Simulation summary

compound	space group	case	theory	remark	result	experimental value
FePt6Ag	P4/mmm	-	PBEsol	-	mean density of states in a window of roughly ±0.2 eV centred on EF 0.930 states/eV per atom; spin polarisation near the Fermi level -7.41 %; largest local magnetic moment (spin contribution) 3.185 μB; orbital magnetic moment μL of the most magnetic species 0.053 μB	-
3R-MoSe2	R3m	-	GFN1-xTB (tight binding)	doubtful: it relaxed to a cell whose proportions differ from the given one's by over 8%	me* 0.96 mₑ	MoSe2 (1H monolayer, P63/mmc): electron mass 0.8 m_e (monolayer, temperature dependence of Shubnikov-de Haas oscillation amplitude)
YAu4In	Cmmm	-	PET-OMat-S (machine-learned potential)	-	atomic volume 21.4 A^3/atom	-
Cd2Hg2SSe3	P3m1	-	PET-MAD-S 1.6 (machine-learned potential)	-	Hill-averaged shear modulus GH 15.57 GPa; Young's modulus E in the Hill approximation 42.25 GPa; c11 71.31 GPa; c12 40.26 GPa; c13 35.03 GPa; c33 80.00 GPa	-
Pb2TiSnO6	Fm-3m	-	SevenNet-0 (machine-learned potential)	-	lowest optical phonon frequency at Γ (imaginary shown as negative) -136.8 cm^-1	-
In5Ga3Bi8	C2/m	-	PBEsol	-	atomic volume 28.1 A^3/atom	-
Nb	Fd-3m	-	GW (G₀W₀@PBEsol)	-	mean density of states in a window of roughly ±0.2 eV centred on EF 0.889 states/eV per atom	-
H-type La2Si2O7	P-1	-1.5% uniaxial strain along [010]	r2SCAN	-	low-frequency dielectric constant 13.8	-
Rb3SbF6	R3	-	SevenNet-l3i5 (machine-learned potential)	without LO-TO splitting	highest phonon wavenumber at q = 0 (without LO–TO splitting) 426 cm^-1	-
Zr6CSn	R-3	-	SevenNet-0 (machine-learned potential)	-	lowest optical phonon frequency at Γ (imaginary shown as negative) 76.56 cm^-1	-
ecandrewsite (ZnTiO3)	-	(0001) plane strained biaxially by +3%, remaining dimensions unchanged	HSE06+BSE	-	exciton binding energy (lowest direct state) 0.452 eV; E_opt (first bright exciton) 4.302 eV; BSE refractive index at 589 nm 2.417	-
L10 FePd	P4/mmm	spins up-up-down	LDA (VWN)	-	mean density of states in a window of roughly ±0.4 eV centred on EF 1.429 states/eV per atom; spin polarisation near the Fermi level -8.56 %; largest local magnetic moment (spin contribution) 2.747 μB; energy relative to the FM-initialized state 176.7 meV per Fe atom	FePd (P4/mmm): ordered moment 3.01 μB (for Fe, extrapolated from room temperature to 0 K, by neutron diffraction)
Fe7Co	Pmmm	on the lattice of Fe7Pt	HSE06	-	theoretical E_gap 0.00 eV	-
CrPd3Au	C2/c	spins ferromagnetic	r²SCAN-L	doubtful: it includes the strain energy of another functional's geometry	formation energy from the elements -0.04 eV/atom	-
Ba3Mn2FeO9	P3m1	-	r2SCAN	-	atomic volume 12.2 A^3/atom	-
C6Cl4S4	P21/c	-	PET-MAD-S 1.6+D3(BJ) (machine-learned potential)	-	lowest optical phonon frequency at Γ (imaginary shown as negative) 21.04 cm^-1	-